Simulation summary

* O4 Sn1 Zr1 (Cmmm, #65), pressurized to 8 GPa: PBEsol atomic volume 12 Å^3/atom
* In1 Zn1 (C2/m, #12): HISS+SOC atomic volume 21 Å^3/atom
* Ag1 La1 Mg1 Na1 (F-43m, #216): OFR2 atomic volume 26 Å^3/atom
* Hf1 O6 Si1 Sn2 (R3, #146), -2% equibiaxial strain in (0001): sX-LDA atomic volume 14 Å^3/atom
* AlB2-type yttrium diboride (P6/mmm, #191): PBEsol atomic volume 12 Å^3/atom [measured: volume = 12.12 Å³/atom (diffraction)]
* Ba1 Li2 Se2 (I4/mmm, #139): r2SCAN atomic volume 23 Å^3/atom
* Au1 Bi1 O2 (C2/m, #12): HSE06 atomic volume 18 Å^3/atom
* BaZn3 (P4/mmm): PBEsol atomic volume 22 Å^3/atom
* B1 C1 Na1 (P63/mmc, #194): PBEsol atomic volume 9 Å^3/atom
* Cu2 In1 Pt1 (I-4m2, #119): SevenNet-0 (machine-learned potential) atomic volume 15 Å^3/atom
* calcium hafnate (R-3c, #167): vdW-DF-cx atomic volume 13 Å^3/atom
* CuAl2PSe2 (I-4m2): r2SCAN atomic volume 21 Å^3/atom
* Ag2 Cu1 Zr1 (I-4m2, #119): PET-OMAD-S (machine-learned potential) atomic volume 17 Å^3/atom
* α-quartz silica (P3221, #154): r2SCAN atomic volume 13 Å^3/atom [measured: volume = 12.58 Å³/atom (298 K, diffraction)]
* Hg1 Se1 Te3 Zn3 (P3m1, #156): PBEsol atomic volume 28 Å^3/atom
* Ti4PtLi (P4/mmm): PET-OMat-S (machine-learned potential) atomic volume 17 Å^3/atom
* CaMg2Sb2O8 (P-3): AM05 atomic volume 16 Å^3/atom
* Ba2 F2 P1 Sb1 Zn2 (P4mm, #99): LDA atomic volume 21 Å^3/atom
* aluminum antimonide (P63/mmc, #194), -2% equibiaxial strain in (0001): HSE06 atomic volume 23 Å^3/atom [measured: unstrained AlSb (F-43m): volume = 28.86 Å³/atom (diffraction)]
* CrB-type tantalum monoboride, +0.8% equibiaxial strain in (001): LDA atomic volume 11 Å^3/atom [measured: unstrained TaB (Cmcm): volume = 11.21 Å³/atom (diffraction)]
* Ag4 Cu1 Pd1 (Pmmm, #47): EAM (force field) atomic volume 16 Å^3/atom
* HfTiGe2O8 (Pmmm): r2SCAN atomic volume 10 Å^3/atom
* Lu2NS (R3m): PBEsol atomic volume 16 Å^3/atom
* F4 K2 O2 W1 (C2/m, #12): PET-MAD-S 1.6 (machine-learned potential) atomic volume 15 Å^3/atom
* La2 N1 Sc1 Sn1 (P4/mmm, #123): TM atomic volume 24 Å^3/atom
* F6 Ta1 Tl1 (R-3m, #166): LDA atomic volume 15 Å^3/atom
* Ag4 Cd1 Cu1 (C2/m, #12): PBEsol atomic volume 16 Å^3/atom
* InGa3P2Bi2 (Pm): HSE06 atomic volume 27 Å^3/atom
* ordered CdS0.2Te0.8 (R3m, #160), uniaxially strained by +1.6% along [1-100]: r2SCAN atomic volume 33 Å^3/atom
* F6 Ni1 Sn1 (R-3, #148): MACE-MPA-0 (machine-learned potential) atomic volume 14 Å^3/atom [measured: volume = 13.18 Å³/atom (diffraction)]
* Ba1 Ni4 Si4 Sr3 (I4mm, #107), +2.25% equibiaxial strain in (100): r2SCAN+SOC atomic volume 25 Å^3/atom
* BaIrO2 (Cmcm): r2SCAN atomic volume 17 Å^3/atom